Measurements on PdS2 (Pbca) find a volume of 18.99 Å³/atom (diffraction).
Q: What does optB88-vdW give for orthorhombic PdS2?
A: The volume is 19.1 Å³/atom.

Task: estimate the r²SCAN result for orthorhombic Si2N2O (space group Cmc2_1) ((010)-plane biaxial strain: -1%).
Answer: lowest optical phonon at the zone centre (negative if imaginary) 191.0 cm⁻¹

Q: What does GGA-PBEsol give for monoclinic NbTaAsP (space group Cm) (+1.5% [010] uniaxial strain, lateral dimensions fixed)?
A: The energy relative to the unstrained cell is 3.439 meV/atom and the uniaxial stress, positive in tension is 4.753 GPa.

Q: What does DFT-LDA give for tetragonal TaScO4 (space group P-4m2) (under 2 GPa)?
A: The lattice constant a is 3.454 Å, the lattice constant c is 5.055 Å, the density is 7.981 g/cm³, the mean distance to the nearest neighbour is 2.006 Å, the shortest distance from Sc to its first shell of neighbours is 2.039 Å and the longest distance from Sc to its first shell of neighbours is 2.039 Å.

Q: What does GGA-PBEsol give for orthorhombic ordered SnS0.5Se0.5 (space group Pmm2)?
A: The volume is 25.1 Å³/atom.

Task: estimate the GGA-PBEsol result for trigonal Ca2Mg4SbBi3 (space group P3m1).
Answer: electron effective mass 0.29 m_e

Q: What does PBE0@PBE give for a two-dimensional structure of ordered Hf0.5Zr0.5S2 (+6% in-plane biaxial strain)?
A: The electron affinity is 4.08 eV.

Task: estimate the PET-MAD-S 1.6 (machine-learned potential) result for a two-dimensional structure of SnZrS2Se2 (-1% in-plane biaxial strain).
Answer: energy relative to the unstrained cell 2.146 meV/atom and mean in-plane stress, positive in tension -0.853 N/m

Q: What does GGA-PBE give for orthorhombic MoW2O9 (space group Cmmm) (ε_[100] = -1%, uniaxial)?
A: The calculated band gap is 0.27 eV.

Experiment gives FeMnAs (Cu2Sb type, P4/nmm) an ordered moment of 3.6 μB (for Mn, M(II) site, mainly Mn).
Q: What does GGA-PBEsol give for hexagonal FeMnAs (space group P-62m)?
A: The density of states within about 0.2 eV of the Fermi level is 0.569 states/eV per atom, the spin polarisation near the Fermi level is -64.75 % and the largest spin moment on one atom is 2.951 μB.

Task: estimate the DFT-LDA result for tetragonal PbCr3P (space group P-42_1m) (remark: doubtful).
Answer: density of states within about 0.2 eV of the Fermi level 0.678 states/eV per atom, spin polarisation near the Fermi level 29.54 % and largest spin moment on one atom 2.286 μB

Q: What does GGA-PBEsol give for MnRh2O4 (space group Fd-3m)?
A: The magnetic moment is 0.00 μB/atom.